DFT results

* CdKFCl$_2$ (space group P2$_1$/m, #11): hybrid DFT (HSE06) lattice parameter along the a axis 7.382 Å, length of lattice vector b 3.996 Å, c 9.747 Å, ρ 3.004 g/cm^3, mean nearest-neighbour (NN) spacing 2.434 Å, lattice parameter β (conventional cell) 111.8 degrees
* Al$_4$SrBaO$_8$ (space group P-31m, #162): hybrid DFT (HSE06) lattice parameter along the a axis 5.266 Å, c 7.924 Å
* 2H-zinc(II) sulfide: DFT (r2SCAN) lattice parameter along the a axis 3.807 Å, c 6.247 Å; vs measured: a = 3.811, c = 6.234 Å (wurtzite, artificial material, X-ray diffraction)
* In$_6$NP$_5$ (space group Pmm2, #25), point defect $\mathrm{Sn_{In}}$ (site 4 of 4), 1 of 12 replaced: DFT (r2SCAN) lattice parameter along the a axis 4.076 Å, length of lattice vector b 12.35 Å, c 5.716 Å, average distance from the dopant site to its 4 nearest neighbors 2.534 Å, relative change in mean atomic volume 0.796 %
* Pb5SSe4 (space group Immm): hybrid DFT (HSE06) lattice parameter along the a axis 4.331 Å, length of lattice vector b 6.132 Å, c 21.67 Å, ρ 7.986 g/cm^3, mean nearest-neighbour (NN) spacing 3.046 Å, mean nearest-neighbour (NN) distance of selenium for a coordination number of 6 3.075 Å
* Al$_2$CuMo$_5$ (space group P-4m2, #115): DFT (r2SCAN) lattice parameter along the a axis 4.880 Å, c 5.026 Å, ρ 8.288 g/cm^3, mean nearest-neighbour (NN) spacing 2.512 Å, mean nearest-neighbour (NN) distance of copper for a coordination number of 14 2.863 Å
* HgScRbF$_6$ (space group P312, #149), point defect $\mathrm{O_{F}}$, x_O = 16.7%: hybrid DFT (HSE06) (remark: doubtful) lattice parameter along the a axis 5.957 Å, c 5.838 Å
* Ni$_8$Fe$_4$Y (space group C2/m, #12): DFT (r2SCAN) lattice parameter along the a axis 9.525 Å, length of lattice vector b 8.290 Å, c 4.691 Å
* Hg$_2$Cd$_3$Se$_5$ (space group Imm2, #44): hybrid DFT (HSE06) lattice parameter along the a axis 4.360 Å, length of lattice vector b 21.78 Å, c 6.162 Å, ρ 6.434 g/cm^3, mean nearest-neighbour (NN) spacing 2.665 Å, mean nearest-neighbour (NN) distance of selenium for a coordination number of 4 2.668 Å
* Ti$_2$CuSb$_3$ (space group P-4m2, #115), point defect $\mathrm{Ge_{Sb}}$ (5-fold site), 1 of 12 replaced: DFT (r2SCAN) lattice parameter along the a axis 3.770 Å, c 8.266 Å, relative change in mean atomic volume -0.860 %
* L10 IrV, point defect $\mathrm{Pt_{Ir}}$, 1 of 16 replaced: DFT (r2SCAN) lattice parameter along the a axis 2.736 Å, c 3.652 Å, average distance from the dopant site to its 12 nearest neighbors 2.713 Å, relative change in mean atomic volume 0.193 %
* CdPb$_2$O$_2$I$_2$ (space group C2/m, #12): r2SCAN+rVV10 lattice parameter along the a axis 12.54 Å, length of lattice vector b 4.020 Å, c 8.349 Å, ρ 7.589 g/cm^3, mean nearest-neighbour (NN) spacing 2.462 Å, lattice parameter β (conventional cell) 122.3 degrees
* InNiLa$_3$S$_7$ (space group P6$_3$, #173), point defect $\mathrm{Cl_{S}}$ (site 1 of 3), 1 of 14 replaced: DFT (r2SCAN) (remark: not the ground state) lattice parameter along the a axis 10.18 Å, c 6.294 Å, mean dopant–nearest-neighbour distance 2.505 Å, relative change in mean atomic volume -0.153 %
* tetragonal Nb$_4$N$_3$, point defect $\mathrm{F_{N}}$ (site 1 of 2), 1 of 15 replaced: DFT (r2SCAN) lattice parameter along the a axis 4.425 Å, c 8.600 Å, average distance from the dopant site to its 6 nearest neighbors 2.420 Å, relative change in mean atomic volume 1.170 %
* CdHg3Se4 (space group I-42m), Cl substituting for Se, 1 in 16: DFT (r2SCAN) lattice parameter along the a axis 6.220 Å, c 12.35 Å, average distance from the dopant site to its 4 nearest neighbors 2.963 Å, relative change in mean atomic volume 1.444 %
* GaRh$_9$W$_2$ (space group P4/mmm, #123), point defect $\mathrm{In_{Ga}}$, 1 of 4 replaced: DFT (r2SCAN) lattice parameter along the a axis 3.834 Å, c 11.52 Å, average distance from the dopant site to its 12 nearest neighbors 2.786 Å, relative change in mean atomic volume 0.803 %
* SnZn$_2$La$_5$ (space group I4/mcm, #140), point defect $\mathrm{Cu_{Zn}}$, 1 of 8 replaced: DFT (r2SCAN) lattice parameter along the a axis 8.597 Å, c 13.27 Å, average distance from the dopant site to its 9 nearest neighbors 3.189 Å, relative change in mean atomic volume -0.499 %
* scheelite-type barium tungsten oxide: DFT (r2SCAN) lattice parameter along the a axis 5.644 Å, c 12.68 Å; vs measured: a = 5.614, c = 12.715 Å (scheelite, 303 K, X-ray powder diffraction)
* delafossite silver aluminum oxide (space group R-3m, #166), point defect $\mathrm{Ni_{Al}}$, 1 of 7 replaced: DFT (r2SCAN) lattice parameter along the a axis 2.886 Å, c 18.36 Å, average distance from the dopant site to its 6 nearest neighbors 1.972 Å, relative change in mean atomic volume 0.410 %
* epsilon-indium sulphide: DFT (r2SCAN) lattice parameter along the a axis 6.602 Å, c 17.73 Å; vs measured: a = 6.561, c = 17.57 Å (diffraction)
* YSc2Zn (space group P4/mmm), Mg substituting for Zn, 1 in 8: DFT (r2SCAN) lattice parameter along the a axis 3.372 Å, c 8.480 Å, average distance from the dopant site to its 8 nearest neighbors 2.997 Å, relative change in mean atomic volume 1.144 %
* Sn$_2$ZrS$_3$Se$_3$ (space group P3m1, #156): r2SCAN+D3(BJ) lattice parameter along the a axis 7.489 Å, c 18.23 Å
* V$_4$SrO$_{10}$ (space group P-1, #2), point defect $\mathrm{Pt_{V}}$ (site 3 of 4), 1 of 8 replaced: DFT (r2SCAN) lattice parameter along the a axis 6.119 Å, length of lattice vector b 7.370 Å, c 9.079 Å, average distance from the dopant site to its 5 nearest neighbors 1.962 Å, relative change in mean atomic volume 2.198 %
* Y5Bi4Te (space group I4/m): DFT (r2SCAN) lattice parameter along the a axis 9.952 Å, c 6.291 Å